Computed values

MoSiC2 in R3m by LAK (remark: doubtful: it includes the strain energy of another functional's geometry) => ΔH$_f$ 0.27 eV atom⁻¹
KI in Fm-3m by DFT-LDA => V/N 39.5 Å^3/atom; vs experiment: volume = 44.09 Å³/atom (diffraction)
Al$_3$NP$_2$ in P3m1 by SevenNet-0 (machine-learned potential) => ΔH$_f$ -0.63 eV atom⁻¹
AuAgIn in F$\bar{4}$3m by GGA-PBEsol => V/N 21.5 Å^3/atom
HfWC in P3m1 by GGA-PBE => DOS within ~0.2 eV of E$_F$ 0.327 states/eV per atom, mean Fermi velocity ⟨v$_F$⟩ 2.220 10⁵ m/s
hcp Sc in P63/mmc, at 3 GPa by GGA-PBEsol => cell length a 3.228 Å, lattice parameter c 4.998 Å, crystallographic density D$_x$ 3.311 g/cm³, mean distance to the closest neighbouring atom 3.117 Å, minimum first-shell distance around Sc 3.117 Å, longest Sc–neighbour distance in the first coordination sphere 3.228 Å; vs experiment: Sc (P63/mmc) at ambient pressure: a = 3.31, c = 5.27 Å (293 K); Sc (α, P63/mmc) at ambient pressure: density = 2.989 g/cm³ (273 K)
Ga2AlP3 in I-4m2 by GGA-PBEsol => V/N 20.2 Å^3/atom
zinc blende BP, at p = 2 GPa by GGA-PBEsol => hole effective mass m$_h$* harmonically averaged over directions 0.277 mₑ